Calculated properties

ordered Ga0.5Al0.5Sb (space group #156) | DFT (PBE) | density 4.713 g/cm³ | mean distance to the nearest neighbour 2.687 Å | lattice constant a 4.380 Å | lattice constant c 21.65 Å | mean distance from the Sb site to its 4 nearest neighbours 2.690 Å
InSb3Se3Te3 (space group #160) | PBE+D3(BJ) | density 6.402 g/cm³ | mean distance to the nearest neighbour 2.910 Å | lattice constant a 4.161 Å | lattice constant c 57.09 Å | mean distance from the In site to its 6 nearest neighbours 2.988 Å
TiWS2Se2 (space group #156) | PBE+D3(BJ) | density 6.581 g/cm³ | mean distance to the nearest neighbour 2.466 Å | lattice constant a 3.288 Å | lattice constant c 24.45 Å | mean distance from the Ti site to its 6 nearest neighbours 2.447 Å
PbGeSi4N8 (space group #6) | DFT (PBE) | density 4.941 g/cm³ | mean distance to the nearest neighbour 1.781 Å | lattice constant a 7.870 Å | lattice constant b 3.047 Å | lattice constant c 8.057 Å | β of the conventional cell 118.7 °
Pd2PtIrSi4 (space group #6) | DFT (PBE) | density 9.864 g/cm³ | mean distance to the nearest neighbour 2.434 Å | lattice constant a 5.583 Å | lattice constant b 3.530 Å | lattice constant c 6.087 Å | β of the conventional cell 90.50 °
SnGePb3 (space group #8) | DFT (PBEsol) | density 7.585 g/cm³ | mean distance to the nearest neighbour 2.752 Å | lattice constant a 15.33 Å | lattice constant b 4.646 Å | lattice constant c 11.41 Å | β of the conventional cell 118.9 °
Mo2W2NbHf (space group #44) | r2SCAN meta-GGA | density 13.01 g/cm³ | mean distance to the nearest neighbour 2.800 Å | lattice constant a 5.285 Å | lattice constant b 5.340 Å | lattice constant c 7.516 Å | mean distance from the Nb site to its 16 nearest neighbours 3.150 Å
HfCl4 (space group #13) | r²SCAN+D3(BJ) | density 3.963 g/cm³ | lattice constant a 6.286 Å | lattice constant b 7.318 Å | lattice constant c 6.168 Å | β of the conventional cell 108.9 ° | mean distance from the Hf site to its 6 nearest neighbours 2.468 Å [lab value: density = 3.9 g/cm³, a = 6.327, b = 7.377, c = 6.2 Å (diffraction, on the paper's own axes)]
AlHfC2 (space group #123) | DFT (PBEsol) | density 8.445 g/cm³ | mean distance to the nearest neighbour 2.220 Å | lattice constant a 3.188 Å | lattice constant c 4.440 Å | mean distance from the Al site to its 6 nearest neighbours 2.243 Å
InCu (space group Pm-3m) | DFT (PBEsol) | density 8.832 g/cm³ | mean distance to the nearest neighbour 2.793 Å | lattice constant a 3.225 Å | mean distance from the Cu site to its 8 nearest neighbours 2.793 Å
NiAg (space group P63/mmc) | DFT (PBEsol) | density 10.17 g/cm³ | mean distance to the nearest neighbour 2.670 Å | lattice constant a 2.689 Å | lattice constant c 8.688 Å | mean distance from the Ni site to its 12 nearest neighbours 2.679 Å
WZrTe4 (space group P21/m) | PBE+D3(BJ) | density 8.179 g/cm³ | mean distance to the nearest neighbour 2.810 Å | lattice constant a 6.408 Å | lattice constant b 3.623 Å | lattice constant c 13.86 Å | β of the conventional cell 97.81 °
Pt6MoNb (space group #187) | r2SCAN meta-GGA | density 18.23 g/cm³ | mean distance to the nearest neighbour 2.731 Å | lattice constant a 5.546 Å | lattice constant c 4.649 Å | mean distance from the Pt site to its 12 nearest neighbours 2.801 Å
Ge2SbBiO5 (space group #156) | rev-vdW-DF2 | density 6.598 g/cm³ | mean distance to the nearest neighbour 2.147 Å | lattice constant a 3.354 Å | lattice constant c 14.37 Å | mean distance from the Bi site to its 3 nearest neighbours 2.595 Å
CaH2 (space group #137), at 16 GPa | DFT (PBE) | density 2.218 g/cm³ | mean distance to the nearest neighbour 2.170 Å | shortest distance from Ca to another atom 2.170 Å [lab value: CaH2 (Pnma) at ambient pressure: density = 1.9 g/cm³ (298 K)]
cubic BiLi3 | r2SCAN meta-GGA | density 5.116 g/cm³ | mean distance to the nearest neighbour 2.893 Å | lattice constant a 6.682 Å | mean distance from the Li site to its 8 nearest neighbours 2.893 Å [lab value: density = 4.98 g/cm³ (cubic), a = 6.708 Å (powder, X-ray diffraction)]
Pb2Ba3 (space group #96) | DFT (PBEsol) | density 6.915 g/cm³ | mean distance to the nearest neighbour 3.373 Å | lattice constant a 6.646 Å | lattice constant c 17.97 Å | mean distance from the Pb site to its first shell of neighbours 3.102 Å
Ag2CuTeS3Br (space group #8) | DFT (PBE) | density 4.951 g/cm³ | mean distance to the nearest neighbour 2.411 Å | lattice constant a 8.863 Å | lattice constant b 7.548 Å | lattice constant c 5.871 Å | β of the conventional cell 95.37 °
Cu3Ir (space group #25) | DFT (PBEsol) (remark: doubtful) | density 13.06 g/cm³
B2 AlRu (space group #221), +2.4% biaxial strain in the (001) plane | DFT (PBEsol) | density 7.856 g/cm³ | mean distance to the nearest neighbour 2.601 Å | shortest distance from Al to its first shell of neighbours 2.601 Å | longest distance from Al to its first shell of neighbours 2.601 Å | strain normal to the (001) plane -2.080 % [lab value: unstrained AlRu (B2, Pm-3m): density = 7.95 g/cm³]
Al2In5Sb7 (space group #160) | DFT (PBE) | density 5.074 g/cm³ | mean distance to the nearest neighbour 2.792 Å | lattice constant a 4.608 Å | lattice constant c 79.03 Å | mean distance from the Al site to its 4 nearest neighbours 2.758 Å
ordered Cd0.4Zn0.6O (space group #44) | r2SCAN meta-GGA | density 6.178 g/cm³ | mean distance to the nearest neighbour 2.015 Å | lattice constant a 3.345 Å | lattice constant b 17.28 Å | lattice constant c 4.660 Å | mean distance from the Cd site to its 4 nearest neighbours 2.196 Å
V2BiAgO7 (space group #5) | DFT (PBEsol) | density 5.378 g/cm³ | mean distance to the nearest neighbour 1.809 Å | lattice constant a 7.287 Å | lattice constant b 9.107 Å | lattice constant c 5.038 Å | β of the conventional cell 101.4 °
ordered AlP0.6As0.4 (space group #160) | DFT (PBEsol) | density 2.928 g/cm³ | mean distance to the nearest neighbour 2.386 Å | lattice constant a 3.927 Å | lattice constant c 48.11 Å | mean distance from the Al site to its 4 nearest neighbours 2.405 Å
Zr2LaBaO6 (space group #225) | DFT-LDA | density 6.577 g/cm³ | mean distance to the nearest neighbour 2.232 Å | lattice constant a 8.243 Å | mean distance from the Zr site to its 6 nearest neighbours 2.061 Å
Ti3GeO8 (space group #65) | DFT (PBEsol) | density 4.707 g/cm³ | mean distance to the nearest neighbour 1.919 Å | lattice constant a 6.431 Å | lattice constant b 6.441 Å | lattice constant c 5.863 Å | mean distance from the Ti site to its 6 nearest neighbours 1.952 Å
Pb2Cs2F3I3 (space group #25) | DFT (PBE) | density 4.394 g/cm³ | mean distance to the nearest neighbour 2.837 Å | lattice constant a 4.990 Å | lattice constant b 8.305 Å | lattice constant c 10.19 Å | mean distance from the F site to its 2 nearest neighbours 2.508 Å
ZrNiLa2O6 (space group #123) | DFT (PBEsol) | density 6.844 g/cm³ | mean distance to the nearest neighbour 2.097 Å | lattice constant a 4.006 Å | lattice constant c 7.918 Å | mean distance from the Zr site to its 6 nearest neighbours 2.019 Å
CuCoFe2 (space group #65) | DFT (PBEsol) | density 8.831 g/cm³ | mean distance to the nearest neighbour 2.493 Å | lattice constant a 4.988 Å | lattice constant c 2.515 Å | mean distance from the Cu site to its 12 nearest neighbours 2.497 Å
NiPd2IrSi2 (space group #156) | DFT (PBEsol) | density 10.45 g/cm³ | mean distance to the nearest neighbour 2.389 Å | lattice constant a 3.966 Å | lattice constant c 6.068 Å | mean distance from the Ir site to its 11 nearest neighbours 2.708 Å
MnCdSe2 (space group #141) | DFT (PBE) | density 6.214 g/cm³ | mean distance to the nearest neighbour 2.751 Å | lattice constant a 7.896 Å | lattice constant c 11.15 Å | mean distance from the Cd site to its 6 nearest neighbours 2.861 Å
CuInTe2 (space group I-42d) | DFT (PBE) | density 5.755 g/cm³ | mean distance to the nearest neighbour 2.671 Å | lattice constant a 6.293 Å | lattice constant c 12.64 Å | mean distance from the Te site to its 4 nearest neighbours 2.735 Å [lab value: density = 6.1 g/cm³ (chalcopyrite), a = 6.179, c = 12.365 Å (chalcopyrite, 298 K)]